Calculated properties

With LDA, we obtain for NiAs-type TiS (+0.75% (0001) biaxial strain) a DOS near EF (about ±0.2 eV) of 0.606 states/eV per atom, a mean Fermi velocity ⟨vF⟩ of 2.787 10⁵ m/s, a strain energy of 1.334 meV per atom and a ⟨σ∥⟩ (tension positive) of 1.868 GPa.
Calculations on PbCr2GeO6 (space group P4mm, #99) with LDA yield a DOS near EF (about ±0.2 eV) of 0.405 states/eV per atom, a spin polarization near the Fermi level of 99.81 % and a largest single-site spin moment (m_max) of 2.033 Bohr magnetons.
With revPBE, we obtain for VNbC2 (space group P-6m2, #187) (-2% (0001) biaxial strain) a DOS near EF (about ±0.2 eV) of 0.594 states/eV per atom, a mean Fermi velocity ⟨vF⟩ of 3.436 10⁵ m/s, a strain energy of 12.54 meV per atom and a ⟨σ∥⟩ (tension positive) of -9.933 GPa.
Calculations on IrPtSi2 (space group P2_1/m, #11) with r2SCAN yield a DOS near EF (about ±0.2 eV) of 0.126 states/eV per atom.
Calculations on rock-salt LaP (space group Fm-3m, #225) with PBE+D3 (remark: doubtful) yield a DOS near EF (about ±0.2 eV) of 0.095 states/eV per atom.
With rSCAN, we obtain for InSb (space group Pmmn) (-3% uniaxial strain along [010]) a DOS near EF (about ±0.2 eV) of 0.382 states/eV per atom.
Calculations on zinc-blende WC with r2SCAN yield a DOS near EF (about ±0.2 eV) of 0.502 states/eV per atom and a mean Fermi velocity ⟨vF⟩ of 4.476 10⁵ m/s.
With PBEsol, we obtain for B3AlN2As2 (space group P3m1) a DOS near EF (about ±0.2 eV) of 0.037 states/eV per atom.
With LDA, we obtain for MoOS (space group P4/nmm, #129) a DOS near EF (about ±0.2 eV) of 0.519 states/eV per atom.
Calculations on TiMo2Si6 (space group C222) with PBEsol yield a DOS near EF (about ±0.2 eV) of 0.390 states/eV per atom.
With TPSS, we obtain for ordered Ba0.5Sr0.5TaO3 (space group P4/mmm, #123) (remark: doubtful) a DOS near EF (about ±0.2 eV) of 0.242 states/eV per atom.
With PBEsol, we obtain for B2 RuAl a DOS near EF (about ±0.2 eV) of 0.782 states/eV per atom, a VRH shear modulus G of 114.5 GPa, a modulus of elasticity (Hill average) of 292.3 GPa, a C11 of 336.0 GPa, a C12 of 158.8 GPa and a C44 of 135.9 GPa. When it is measured, the shear modulus is 106 GPa (polycrystal, experimental column of Table 8) and the Young's modulus is 271 GPa (polycrystal, experimental column of Table 8).
With PBEsol, we obtain for Cu5NiSn2 (space group Amm2, #38) (-3% (010) biaxial strain) a DOS near EF (about ±0.2 eV) of 0.381 states/eV per atom and a ⟨σ∥⟩ (tension positive) of -4.561 GPa.
With PBE, we obtain for Hf2PdH2 (space group I4/mmm, #139) a DOS near EF (about ±0.2 eV) of 0.677 states/eV per atom.
Calculations on InCuSnBi (space group P3m1) with PBEsol yield a DOS near EF (about ±0.2 eV) of 0.502 states/eV per atom.
With LDA, we obtain for Ag (space group R-3m, #166) (-1.5% axial strain in the [1-100] direction) a DOS near EF (about ±0.2 eV) of 0.280 states/eV per atom, a mean Fermi velocity ⟨vF⟩ of 13.18 10⁵ m/s and a stress along the uniaxial loading direction (positive for tension) of -1.948 GPa.
Calculations on CoRuAl2 (space group Fm-3m, #225) with r2SCAN (remark: doubtful) yield a DOS near EF (about ±0.2 eV) of 0.362 states/eV per atom.
Calculations on ordered Nb0.5Ta0.5 (space group Cmmm, #65) (using the NbMo cell parameters) with PBE yield a DOS near EF (about ±0.2 eV) of 1.307 states/eV per atom and a mean Fermi velocity ⟨vF⟩ of 5.684 10⁵ m/s.
With PBEsol, we obtain for ordered PdGe0.5Si0.5 (space group Pmn2_1, #31) (+1.5% axial strain in the [001] direction) a DOS near EF (about ±0.2 eV) of 0.267 states/eV per atom, a strain energy of 0.863 meV per atom and a stress along the uniaxial loading direction (positive for tension) of 1.500 GPa.
With PBEsol, we obtain for L12 ZrRh3 a DOS near EF (about ±0.2 eV) of 0.865 states/eV per atom and a mean Fermi velocity ⟨vF⟩ of 4.450 10⁵ m/s.
Calculations on 1T-VTe2 (+3% strain along [0001], no Poisson relaxation) with r2SCAN+rVV10 yield a DOS near EF (about ±0.2 eV) of 0.638 states/eV per atom, a mean Fermi velocity ⟨vF⟩ of 2.557 10⁵ m/s, a spin polarization near the Fermi level of 72.11 % and a largest single-site spin moment (m_max) of 1.532 Bohr magnetons.
With PBE+SOC, we obtain for TaW2Cr2 (space group I4/mmm, #139) a DOS near EF (about ±0.2 eV) of 0.451 states/eV per atom.
With rSCAN, we obtain for Sn2GePb (space group P3m1, #156) a DOS near EF (about ±0.2 eV) of 0.157 states/eV per atom and a mean Fermi velocity ⟨vF⟩ of 4.211 10⁵ m/s.
Calculations on MnP (space group Pnma) with PBEsol (remark: doubtful: the cells may be in different spin or electronic states, so their differences needn't come from the stated change) yield a DOS near EF (about ±0.2 eV) of 1.070 states/eV per atom.